We ran rev-vdW-DF2 on Se4 Sn1 Ti1 in C2 and found that its electronic density of states near the Fermi level (within about 0.4 eV) is 0.329 states/eV per atom.
When Ca3 O7 Re2 in I4/mmm is calculated with r2SCAN+rVV10, the electronic density of states near the Fermi level (within about 0.4 eV) is 0.360 states/eV per atom.
We ran mBEEF on Al1 Co8 Ir4 Ta1 Ti2 in Fmm2 and found that its electronic density of states near the Fermi level (within about 0.4 eV) is 0.607 states/eV per atom, its spin polarisation in the vicinity of the Fermi level is -47.48 % and its maximum local spin moment is 1.742 Bohr magnetons.
When Pd1 Pt1 V1 in Pmmm is calculated with DFT-HSE06, the electronic density of states near the Fermi level (within about 0.4 eV) is 0.564 states/eV per atom.
When Ag1 Au5 Hf4 Pd2 in I4mm (I4mm chemical order, 40% hetero-pairs) is calculated with DFT-r2SCAN, the electronic density of states near the Fermi level (within about 0.4 eV) is 0.287 states/eV per atom.
When NpAlGa in P6/mmm is calculated with optB86b-vdW, the electronic density of states near the Fermi level (within about 0.4 eV) is 1.578 states/eV per atom, the spin polarisation in the vicinity of the Fermi level is 32.78 % and the maximum local spin moment is 3.587 Bohr magnetons.
When Pd2 Si2 U1 in I4/mmm is calculated with DFT-PBEsol, the electronic density of states near the Fermi level (within about 0.4 eV) is 1.488 states/eV per atom and the maximum local spin moment is 1.855 Bohr magnetons. Measurements on it find an ordered moment of 1.96 μB (powder, for U, 4.2 K, neutron diffraction).
When MgAgZn2Se4 in Fmm2 is calculated with rVV10, the electronic density of states near the Fermi level (within about 0.4 eV) is 0.501 states/eV per atom.
When Nb7Ir in R-3m is calculated with vdW-DF2, the electronic density of states near the Fermi level (within about 0.4 eV) is 0.848 states/eV per atom.
We ran DFT-PBEsol on Ru6In5Sn in Cmmm (-1% biaxial strain in the (001) plane) and found that its electronic density of states near the Fermi level (within about 0.4 eV) is 0.959 states/eV per atom, its energy difference ΔE with respect to the unstrained lattice is 2.590 meV/atom and its avg. in-plane stress (+ = tension) is -2.526 GPa.
When FeO (iron monoxide) in P6_3/mmc (spiral order, spins rotating in 120° steps) is calculated with DFT (LDA), the electronic density of states near the Fermi level (within about 0.4 eV) is 1.059 states/eV per atom, the maximum local spin moment is 3.313 Bohr magnetons and the total energy with respect to the ferromagnetically initialised state is 81.82 meV per Fe atom. When FeO (Fm-3m) is measured, the ordered moment is 4.03 μB (for Fe, for the composition Fe₀.₉₉O, at 8 K, by neutron diffraction, on a powder).
When Al12 Co3 Ni1 Ta8 in R-3m (at p = 2.5 GPa) is calculated with DFT-r2SCAN, the electronic density of states near the Fermi level (within about 0.4 eV) is 0.689 states/eV per atom.
We ran MS-PBEl on Hf3 S5 Ta1 Te3 in P3m1 and found that its electronic density of states near the Fermi level (within about 0.4 eV) is 0.345 states/eV per atom.
When Co2 Nb2 Ti1 W1 in I4mm (-1.5% (001) biaxial strain) is calculated with HISS, the electronic density of states near the Fermi level (within about 0.4 eV) is 0.597 states/eV per atom, the energy difference ΔE with respect to the unstrained lattice is 9.825 meV/atom and the avg. in-plane stress (+ = tension) is -7.517 GPa.
We ran GFN1-xTB (tight binding) on TaWMo2Se8 in P-6m2 (-1.5% biaxial strain in the (0001) plane) (remark: doubtful: it relaxed to a cell whose proportions differ from the given one's by over 8%) and found that its electronic density of states near the Fermi level (within about 0.4 eV) is 0.391 states/eV per atom, its energy difference ΔE with respect to the unstrained lattice is 4.769 meV/atom and its avg. in-plane stress (+ = tension) is -2.685 GPa.
When B3 Co6 Ge1 Hf3 Si2 in Fmm2 (-1.5% (001) biaxial strain) is calculated with DFT-PBEsol, the electronic density of states near the Fermi level (within about 0.4 eV) is 0.523 states/eV per atom, the energy difference ΔE with respect to the unstrained lattice is 6.712 meV/atom and the avg. in-plane stress (+ = tension) is -6.319 GPa.